Calculated properties

We ran PBEsol on rhombohedral TiV₃C₃ in R3m and found that its atomic volume is 10.0 A^3/atom.

When orthorhombic Pb₂SnHf₃O₉ in Cmmm (with the lattice vectors of Pb₂SnTi₃O₉) is calculated with r2SCAN, the photon energy at which the absorption coefficient reaches 10 μm⁻¹ is 3.628 eV, the reflectivity R(λ = 589 nm) is 20.55 %, the n at 589 nm is 2.658, the 589 nm extinction coefficient is 0.000, the n at 193 nm is 2.542 and the 193 nm extinction coefficient is 1.446.

We ran DD-r²SCANH on tetragonal FrCsPtH₂ in P4/mmm and found that its calculated band gap is 2.63 eV.

We ran HSE06+D3 on cubic CO₂ (carbon dioxide) in Pa3̄ (at a pressure of 2 GPa) and found that its cell length a is 5.377 angstrom, its ρ is 1.880 g cm⁻³, its mean nearest-neighbour distance is 1.160 angstrom, its shortest O–X distance (X in the first shell) is 1.160 angstrom, its longest center-to-vertex distance in the O coordination polyhedron is 1.160 angstrom and its (V − V0)/V0 is -14.40 %. When CO2 (cubic, Pa-3) at ambient pressure is measured, a = 5.641 Å. When CO2 (solid, Pa-3) at ambient pressure is measured, the density is 1.56 g/cm³ (solid).

When stannite-type CuMn₂InSe₄ is calculated with r²SCAN+rVV10, the calculated band gap is 1.20 eV.

We ran PET-MAD-S 1.6 (machine-learned potential) on orthorhombic Ti₃Mo₅ in Cmmm and found that its E_f is -0.11 eV/atom.

We ran PBEsol on tetragonal CoNi₂Pd in P4/mmm ((001) in-plane biaxial strain of -1%) and found that its average DOS within approximately ±0.2 eV of the Fermi level is 1.082 states/eV per atom, its mean magnitude of the group velocity on the Fermi surface is 3.213 10⁵ m/s, its spin polarization P close to the Fermi level is -64.85 %, its largest local magnetic moment (spin contribution) is 1.754 μB, its magnetocrystalline anisotropy energy (positive for an easy axis) is -0.028 meV/atom and its MAE density (easy axis if positive) is -0.396 MJ/m³.

We ran HSE06 on monoclinic Fr₃YLu₂S₆ in C2/m (at a pressure of 2 GPa) (remark: doubtful) and found that its effective mass of electrons is 0.41 mₑ.

When orthorhombic Pt₅IrGe₃ in Amm2 is calculated with vdW-DF2 (remark: doubtful: it includes the strain energy of another functional's geometry), the E_f is 0.00 eV/atom.

When rhombohedral LiNGeO in R3̄ is calculated with PBEsol, the effective mass of electrons is 0.80 mₑ.

When WSe2 in P-6m2 (+5.4% shear strain between [11-20] and [1-100]) is calculated with mTASK, the direction-averaged hole mass mh (harmonic mean) is 0.900 mₑ. As measured, WSe2 (2H (Bernal-stacked) bilayer, P63/mmc) has a hole mass of 0.38 m_e (few layers, 2 layers, scanning SET compressibility).

When monoclinic TaNb₃Co₄P₄ in Pm (at a pressure of 6 GPa) is calculated with SevenNet-0 (machine-learned potential), the atomic volume is 12.5 A^3/atom.

When tetragonal Ta₂Si (ditantalum silicide) in I4/mmm is calculated with SOGGA, the atomic volume is 16.1 A^3/atom.

We ran r²SCAN+rVV10 on rhombohedral Mn₆Si in R3̄m (remark: doubtful: the run may have ended in a false, metastable or unconverged electronic or spin state) and found that its average DOS within approximately ±0.2 eV of the Fermi level is 0.855 states/eV per atom, its spin polarization P close to the Fermi level is -51.18 % and its largest local magnetic moment (spin contribution) is 3.804 μB.

When orthorhombic C₄H₁₂Si in Pnma is calculated with r²SCAN+D3(BJ), the atomic volume is 9.2 A^3/atom.

We ran HSE06 on Na3Ag3Bi2 in R-3m and found that its calculated lowest direct band-gap energy E_dir is 0.843 eV and its median energy of optical transitions is 2.336 eV.

We ran r2SCAN on Hg2ZnSb2 in P3m1 and found that its atomic volume is 26.2 A^3/atom.

When monoclinic LaAu₂AlO₄ in C2/m is calculated with optPBE-vdW, the atomic volume is 15.4 A^3/atom.

When Hg7S5SeTe in R3m is calculated with PET-OMat-S (machine-learned potential), the E_f is -0.12 eV/atom.

When tetragonal LuZr₄TiGe₄ in P4/m is calculated with PBEsol, the atomic volume is 18.8 A^3/atom.

We ran PET-OMat-S (machine-learned potential) on Nb5MnPt4 in P4/mmm and found that its E_f is -0.48 eV/atom.

When rhombohedral BiAlCl₆ in R3̄ is calculated with BEEF-vdW, the atomic volume is 25.9 A^3/atom. When BiAlCl6 (P21/c) is measured, the volume is 29.79 Å³/atom (diffraction).

When rhombohedral InBiSe₂ in R3m (uniaxial [11̄00] strain of +1%) is calculated with r²SCAN+rVV10, the effective mass of electrons is 0.22 mₑ.

We ran HSE06 on perovskite yttrium chromite (uniaxial [100] strain of -0.8%) (remark: not the ground state) and found that its total magnetic moment per atom is 0.60 μ_B/atom.

When rhombohedral selenium in R3̄ is calculated with HSE06+D3, the direction-averaged hole mass mh (harmonic mean) is 1.242 mₑ. Experiment gives Se (trigonal, P3121) a hole mass of 1.4 m_e (density-of-states).

When Ga4Si2TeSe in I-4 is calculated with HSE12, the calculated lowest direct band-gap energy E_dir is 1.666 eV.

We ran MACE-MPA-0 (machine-learned potential) on tetragonal YIn₂AlN₄ in I4/mmm and found that its E_f is -0.51 eV/atom.

When monoclinic V₂Se₃ in C2/m (uniaxial [010] strain of -1.6%) is calculated with r²SCAN+D3(BJ) (remark: doubtful: the average over energy may be far from the value at the Fermi level itself, and can even change the other way), the average DOS within approximately ±0.2 eV of the Fermi level is 0.355 states/eV per atom.

We ran HSE06+D3 on orthorhombic CS₂ (carbon disulfide) in Pbcn (remark: doubtful) and found that its effective mass of electrons is 1.52 mₑ.

When trigonal Lu₂S₂Te in P3̄m1 is calculated with r2SCAN, the E_f is -2.03 eV/atom.

When fluorite hafnium oxide is calculated with rVV10+U, the atomic volume is 11.2 A^3/atom. Experiment gives it a volume of 11.15 Å³/atom (diffraction).

When monoclinic La₄SbAs₂Te in P2/m is calculated with HSE06, the lowest optical phonon frequency at Γ (imaginary shown as negative) is 69.65 cm-1.